Within r2SCAN, face-centered cubic radium is found to have a density of 5.04 g/cm³, a cohesive energy of 1.45 eV/atom and a states at Fermi level of 0.747 per eV per atom. In the lab, Ra (Im-3m) shows a cohesive energy of 160 kJ/mol (0 K). In the lab, Ra (bcc, Im-3m) shows a density of 5.5 g/cm³ (293.15 K).
Within r2SCAN, Cd2PtTe2Br4 (#164) is found to have a holes' distance to the next band at their edge of 0.00 eV, an electrons' least distance to the next band, among the states near their edge of 0.35 eV, a holes' least distance to the next band, among the states near their edge of 0.00 eV and a mean hole mass within the layers in r2SCAN of 0.73 mₑ.
HgInF4 (P-1) was studied in HSE06, on the structure from r2SCAN, of the electrons alone, at long wavelengths, where its birefringence in HSE06 equals 0.237 and its refractive index in HSE06 equals 1.606.
Within HSE06, AgMgVO4 (#63) is found to have a computed band gap of 3.6 eV.
SbSeI (P3m1) was studied in r2SCAN, of the electrons alone, at long wavelengths, where its refractive index equals 3.181 and its birefringence equals 1.102.
Within PBEsol, fully quasi-harmonic, Y2PSe (I41/amd) is found to have a mean linear thermal expansion at 300 K in the full quasi-harmonic approximation by PBEsol of 10.1 10⁻⁶/K.
Within HSE06, CaIn2P2 (#166) is found to have a computed band gap of 1.1 eV.
Li3Sr2Cu2N3 (Cmmm) (temperature: 300) was studied in Boltzmann equation in PET-MAD, on a structure that the potential relaxed and DFT didn't, where its mean lattice thermal conductivity at 300 K by the Boltzmann equation in a learned potential equals 10.12 W/(m K), its lattice thermal conductivity in its best direction at 300 K by the Boltzmann equation in a learned potential equals 19.27 W/(m K), its lattice thermal conductivity in its worst direction at 300 K by the Boltzmann equation in a learned potential equals 3.27 W/(m K), its ratio of the best direction's lattice thermal conductivity to the worst's at 300 K by the Boltzmann equation in a learned potential equals 5.89, its mean lattice thermal conductivity with one isotope of each element at 300 K by the Boltzmann equation in a learned potential equals 10.40 W/(m K) and its mean width of the phonons, as a share of their frequency, at 300 K by the Boltzmann equation in a learned potential equals 2.0 %.
Within r2SCAN, La2ZnO4 (#139) (remark: or more) is found to have a hole mass in the heaviest direction of 50 mₑ.
Within r2SCAN, scandium tantalate (#109) is found to have an electronic permittivity of 4.78, a lowest optical vibration at Γ of 99 cm⁻¹, a highest vibration at Γ, with the longitudinal shift of 846 cm⁻¹ and a mean frequency of the polar vibrations of 195 cm⁻¹.
Within HSE06, LiCdInO3 (Imm2) is found to have a computed band gap of 2.3 eV.
K3(NO2)2I (#12) (pH: 7) was studied in a Pourbaix diagram (r2SCAN, with tabulated energies of ions and oxides), where its driving force to decompose in water at pH 7 and 1.23 V equals 0.53 eV per atom, its share of its atoms other than O and H that dissolve or leave as gas at pH 7 and 1.23 V equals 100 % and its volume of the solids with oxygen that it turns into at pH 7 and 1.23 V, over its own equals 0.0.
Within r2SCAN, TiNb2ON4 (Cmcm) is found to have an energy of formation of -1.6 eV/atom.
Within r2SCAN+D4, hafnium triselenide (#11) is found to have a lattice thermal conductivity in r2SCAN with dispersion forces at 300 K in the best direction of 8.0 W/(m K) and a share of the heat-carrying phonons' scattering that is by four-phonon collisions at 300 K by the Boltzmann equation in r2SCAN of 12 %.
Within HSE06, rubidium niobate (#99) is found to have a computed band gap of 3.1 eV.
Within HSE06, TlBiO2 (#3) is found to have a volume of 23 Å³/atom.
Bi2GeTe4 (#166) was studied in HSE06, where its computed band gap equals 1.1 eV. In experiments on it, the band gap is 0.19 eV (trigonal).
Within r2SCAN, LiAg2AlF6 (#225) (remark: without LO-TO splitting) is found to have a top optical phonon of 588 cm-1.
Within PET-OMat, Na3NdBi2 (P-3m1) is found to have a rise of pressure for each kelvin at fixed volume and 300 K by a learned potential of 2.84 MPa/K.
Within r2SCAN, YRh2Ge2 (I4/mmm) is found to have a net moment of 0.0 μB/atom.
LiUCl6 (#148) was studied in r2SCAN+rVV10, where its volume equals 25 Å³/atom.
Within r2SCAN, PrRuGe (#129) is found to have a volume of 22 Å³/atom.
SrCu2 (P6/mmm) was studied in r2SCAN+rVV10, where its volume equals 22 Å³/atom.
LiTl (#221) (wavelength: 532, thickness: 10) was studied in r2SCAN, for the best-conducting or the mean polarisation, where its energy of the lowest plasmon for the best-conducting or the mean polarisation equals 10.34 eV.